First-principles data

Q: What does optB88-vdW give for MnSnS3 (P21/m) (spins ferromagnetic)?
A: The computed band gap is 0.0 eV.

Task: estimate the HSE06 result for KLi2LaCl6 (R3).
Answer: computed band gap 6.7 eV

Task: estimate the HSE06 result for Hg4SiGe3 (R3m).
Answer: computed band gap 0.0 eV

Task: estimate the HSE12 result for ScAu4Sn (F-43m).
Answer: computed band gap 0.0 eV

Task: estimate the r²SCAN+D3(BJ) result for Sc2Sb2Se3Te3 (Pm) (external pressure of 4 GPa).
Answer: computed band gap 0.3 eV

Task: estimate the CAM-B3LYP result for orthorhombic calcium zirconate (Pnma) (+1.6% axial strain in the [010] direction).
Answer: computed band gap 8.9 eV

Task: estimate the HSE06 result for Sc2TiZnN (P4/mmm) (-4.5% uniaxial strain along [001]).
Answer: computed band gap 0.0 eV

Q: What does HSE06 give for Rb2K2AuBr2Cl (P2/m)?
A: The computed band gap is 3.7 eV.

Task: estimate the r2SCAN result for Mg2CuFeO3Se (P4/nmm).
Answer: computed band gap 0.0 eV

Q: What does HSE06 give for wurtzite gallium phosphide (P63mc) (+3.38% [1-100]/[11-20] shear strain)?
A: The computed band gap is 1.9 eV.
As measured, GaP (P63mc) has a band gap of 2.19 eV (nanostructure, film, 10 K, photoluminescence excitation).

Task: estimate the PBEsol result for CoPd3Ge2Si2 (P4mm).
Answer: computed band gap 0.0 eV

Q: What does DD-r²SCANH give for dimorphite (tetraarsenic trisulfide) (under biaxial strain of -1% in the (001) plane) (remark: doubtful: the cell may not be fully relaxed)?
A: The computed band gap is 3.5 eV.

Q: What does r2SCAN give for Sc2In2AlN5 (R-3m) (R-3m order with 0% unlike pairs)?
A: The computed band gap is 1.8 eV.

Task: estimate the HSE06 result for Au3Sn (I4/mmm).
Answer: computed band gap 0.0 eV

Task: estimate the HSE06 result for Cs2Zn3Cd5P2As4 (Fmm2).
Answer: computed band gap 0.9 eV

Task: estimate the HSE06 result for Mg3PtAg2 (P4/mmm).
Answer: computed band gap 0.0 eV